| Formula | Symmetry | System | Theory | Volume per atom [Å³ per atom] | experiment |
|---|---|---|---|---|---|
| In$_2$GaAlO$_6$ | P$\bar{6}$m2 | - | MACE-MPA-0 (machine-learned potential) | 12 | - |
| A7 antimony | - | - | r2SCAN | 32 | volume 29.99 Å³/atom (78 K, diffraction) |
| C$_3$Si$_5$ | P3m1 | - | GFN1-xTB (tight binding) | 14 | - |
| Ge$_3$Si$_5$ | P3m1 | - | PET-OMat-S (machine-learned potential) | 22 | - |
| Rb$_6$ClBr$_5$ | C2/m | - | MACE-MPA-0 (machine-learned potential) | 36 | - |
| Pb$_2$ZrSnO$_6$ | P4/mmm | - | AM05 | 14 | - |
| B1 cesium fluoride | - | under 3 GPa pressure | LDA | 23 | CsF (Fm-3m) at ambient pressure: volume 27.11 Å³/atom (diffraction) |
| SnSi$_2$Ge$_3$ | Imm2 | uniaxial [010] strain of -2% | PBEsol | 23 | - |
| zhangpeishanite (BaFCl) | - | biaxial ε$_∥$ = +1.6%, (001) plane | PBE | 24 | unstrained BaFCl (P4/nmm): volume 23.56 Å³/atom (diffraction) |
| Sc$_2$InGaO$_6$ | R3 | - | MACE-MPA-0+D3(BJ) (machine-learned potential) | 12 | - |
| Ge3Si3N8 | Pm | at 6 GPa | PBEsol | 11 | - |
| GdFePt | Imma | +1.2% biaxial strain in the (001) plane | PET-OMat-S (machine-learned potential) | 18 | - |